Simulation summary

When TaNbP2 (space group Pc) is calculated with PET-MAD-S 1.6 (machine-learned potential), the volume per atom is 15.9 Å3/atom.

When triclinic lead oxalate (space group P-1) is calculated with LDA, the volume per atom is 12.4 Å3/atom.

When Te (space group C2) is calculated with rVV10, the volume per atom is 35.6 Å3/atom. In the lab, Te (P3121) shows a volume of 34.00 Å³/atom (diffraction).

We ran LDA on 3R-NbSe2 (space group R3m) and found that its volume per atom is 20.5 Å3/atom. Experiment gives it a volume of 21.62 Å³/atom (diffraction).

We ran PBE on orthorhombic AlCN3Ta3 (space group Pmm2) and found that its volume per atom is 10.5 Å3/atom.

We ran SevenNet-l3i5 (machine-learned potential) on SnGe (space group Pmma) and found that its volume per atom is 29.2 Å3/atom.

When InGaO3 (space group R-3) is calculated with PBE, the volume per atom is 11.5 Å3/atom. As measured, InGaO3 (P63/mmc) has a volume of 11.42 Å³/atom (diffraction).

We ran optB88-vdW on rock-salt PbSe (space group Fm-3m) and found that its volume per atom is 31.0 Å3/atom. Experimentally, it has a volume of 28.71 Å³/atom (diffraction).